{"compound": "CoPdCu2N", "space_group": "P4/mmm", "system": "-4.5% biaxial strain in the (001) plane", "method": "DFT-r2SCAN", "softest optical mode frequency at q = 0 (negative if unstable) [cm^-1]": 150.2}
{"compound": "AuAg2SbTe4", "space_group": "I-42m", "method": "DFT-PBEsol", "volume [A^3/atom]": 32}
{"compound": "HgCN2 (mercuric cyanamide)", "space_group": "P2_1/c", "system": "uniaxially strained by -2.4% along [001]", "method": "r²SCAN+rVV10", "distance from nitrogen to the furthest atom in its first coordination sphere [Å]": 1.280, "strain averaged over the two transverse directions [%]": 0.580}
{"compound": "Fe2O5", "space_group": "C2/m", "system": "fixed Ru2O5 cell", "method": "DFT-HSE06", "DOS within ~0.2 eV of E_F [states/eV per atom]": 0.078, "spin polarization P close to the Fermi level [%]": 88.82, "max. atomic spin moment m_s [Bohr magnetons]": 3.389}
{"compound": "YAgO2", "space_group": "P6_3/mmc", "method": "DFT-PBEsol", "calculated VBM–CBM gap [eV]": 1.0}
{"compound": "MoHf2", "space_group": "C2/m", "method": "DFT-HSE06", "calculated VBM–CBM gap [eV]": 0.0}
{"compound": "ScAlN2", "space_group": "R-3m", "system": "at 7.5 GPa", "method": "DFT-r2SCAN", "volume [A^3/atom]": 10}
{"compound": "Ga5PtSc3", "space_group": "P-62m", "method": "DFT-r2SCAN", "phonon-limited in-plane resistivity ρ_ab at 300 K [μΩ-cm]": 36.65, "phonon resistivity ρ_ph parallel to c at T = 300 K [μΩ-cm]": 19.02, "total EPC strength λ": 0.161, "electron MFP at 300 K [nm]": 12.63}
{"compound": "rock-salt BaO", "space_group": "Fm-3m", "method": "PET-OMAD-S (machine-learned potential)", "Hill-averaged Poisson ratio": 0.277, "isotropic aggregate V_P [km/s]": 4.503, "v_t (polycrystal) [km/s]": 2.502, "Debye temperature from elastic wave velocities [K]": 301.1, "experiment": "Poisson's ratio 0.297 (isotropic average of measured elastic constants), longitudinal speed of sound 4.489 km/s (rock salt, 280 K, adiabatic, Hill average of single-crystal constants, ultrasonic pulse), transverse speed of sound 2.476 km/s (rock salt, 296 K, adiabatic, Hill average of single-crystal constants, ultrasonic pulse), Debye temperature 320 K"}
{"compound": "LuSe2", "space_group": "C2/m", "method": "DFT-r2SCAN", "static k value": 13}
{"compound": "In2O3", "space_group": "P63/mmc", "system": "at 2 GPa", "method": "LC-ωPBE+SOC", "remark": "without LO-TO splitting", "top zone-centre optical mode [cm^-1]": 655, "experiment": "In2O3 (cubic bixbyite, Ia-3) at ambient pressure: highest zone-centre phonon 628 cm⁻¹ (powder, 300 K, Raman scattering)"}
{"compound": "TiGe", "space_group": "Imm2", "system": "fixed SnGe cell", "method": "DFT-r2SCAN", "softest optical mode frequency at q = 0 (negative if unstable) [cm^-1]": -53.94}